DFT results

huntite-type gadolinium ferroborate by BLYP → formation energy -2.21 eV per atom
orthorhombic chromium diantimonide (CrSb2) (Pnnm) by optB88-vdW → formation energy 0.07 eV per atom
potassium blue bronze (K3Mo10O30) by revTPSS → V/N 14.8 Å³/atom [experiment: volume = 14.08 Å³/atom (diffraction)]
RbOs2O6 (Fd-3m) by MS2 → magnetic moment per atom 0.00 μB per atom
orthorhombic YNiAl2 (Cmcm) by r2SCAN meta-GGA → formation energy -0.68 eV per atom
fluorapatite (pentacalcium fluoride triphosphate) by HSE06 hybrid DFT → elastic modulus C33 181 GPa, elastic modulus C44 34.5 GPa, elastic modulus C66 49.3 GPa [experiment: C33 = 180.5 GPa (fluorapatite, single crystal, 298 K), C44 = 43.7 GPa (fluoroapatite, single crystal, fitted to leaky surface wave velocities, line-focus acoustic microscopy), C66 = 49.5 GPa (fluorapatite, single crystal, 298 K, natural crystal, ultrasonic pulse superposition)]
monoclinic TlAsSe2 (P21/c) by revPBE (remark: it relaxed far from the starting structure) → unit-cell edge length a 6.676 Å, b 32.795 Å, c-axis length 13.490 Å, ∠(a, c) 112.51 deg
α-diarsenic tritelluride (C2/m) by HSE06+D3 → elastic modulus C33 61.2 GPa, elastic modulus C44 56.6 GPa, elastic modulus C66 24.4 GPa
orthorhombic BaEr2ZnO5 (Pnma) by revPBE → formation energy -2.73 eV per atom
CaCl2-type calcium dibromide (Pnnm) by r2SCAN0 → V/N 33.0 Å³/atom [experiment: volume = 32.74 Å³/atom (diffraction)]
cubic ytterbium(III) phosphide (YbP) (Fm-3m) by HSE06+D3 → formation energy -1.47 eV per atom
cubic MnPd (Pm-3m) by DFT (PBEsol) → m_spin(Mn) 3.62 μ_B [experiment: MnPd (P4/mmm): ordered moment = 4.4 μB (for Mn, neutron diffraction)]
triclinic zinc molybdenum oxide (ZnMoO4) (P-1) by DFT (PBE) → high-frequency dielectric constant 3.61
full-Heusler Rh2MnSn by optB86b-vdW → formation energy -0.41 eV per atom
TlPbI3 (Cmcm) by RPBE → V/N 49.2 Å³/atom [experiment: volume = 40.81 Å³/atom (diffraction)]
orthorhombic YF3 (Pnma) by DFT-LDA → V/N 11.3 Å³/atom [experiment: volume = 11.96 Å³/atom (diffraction)]
mullite-type BiMn2O5 by rVV10 → m_spin(Mn) 2.96 μ_B
double perovskite strontium yttrium tantalate by HSE06+D3 → V/N 13.7 Å³/atom [experiment: volume = 14.04 Å³/atom (293 K, diffraction)]
Be2C (Fm-3m) by r2SCAN meta-GGA → incompressibility 204 GPa
alpha-antimony sesquioxide by HSEsol → unit-cell edge length a 11.101 Å [experiment: a = 11.152 Å (senarmontite, cubic, 299 K)]
L21 Ru2VSi by MS2 → theoretical electronic band gap 0.00 eV
tetragonal copper aluminium ditelluride (CuAlTe2) (I-42d), structure relaxed with r2SCAN+rVV10 by DD-RSH-CAM with spin-orbit coupling → theoretical minimum direct band gap 2.38 eV [experiment: band gap = 2.06 eV (approximate)]
chalcopyrite silver indium disulfide (I-42d), structure relaxed at the r²SCAN level by TASK → theoretical electronic band gap 1.65 eV [experiment: band gap = 1.9 eV (chalcopyrite, 298 K, low-temperature form)]
orthorhombic indium monoiodide (InI) (Cmcm) by revPBE+D3 → high-frequency dielectric constant 10.1 [experiment: electronic permittivity = 7.7]
bcc elemental barium by vdW-DF3-opt2 → sound velocity, longitudinal 2.14 km s⁻¹, speed of sound (shear) 1.25 km s⁻¹, Debye temperature 102 K [experiment: longitudinal speed of sound = 2080 m/s, or 2.08 km/s (295 K), transverse speed of sound = 1160 m/s (295 K), Debye temperature = 110 K (bcc)]
Gd-211 (Gd-211) by HSEsol → V/N 13.7 Å³/atom [experiment: volume = 14.16 Å³/atom (diffraction)]
monoclinic Bi2CdS4 (C2/m) by r2SCANh → V/N 25.2 Å³/atom
chalcopyrite copper thiogallate by r2SCAN meta-GGA (remark: the highest of several in any direction) → LO(Γ) frequency 390 cm-1
hexagonal La2O3 (P-3m1) by DFT (PBEsol) → V/N 16.0 Å³/atom [experiment: La2O3 (Ia-3): volume = 18.62 Å³/atom (diffraction)]
catangasite (calcium tantalum gallium silicate) by DFT (PBE) → V/N 12.8 Å³/atom [experiment: volume = 12.35 Å³/atom (diffraction)]
chalcopyrite ZnSnAs2 (I-42d) by r2SCAN meta-GGA → energy required to separate the solid into free neutral atoms 2.86 eV per atom
eulytine (bismuth orthosilicate) by r2SCANh (remark: of the electrons alone, at long wavelengths) → index of refraction 1.94, Δn 0.000 [experiment: refractive index = 2.05 (at 589 nm)]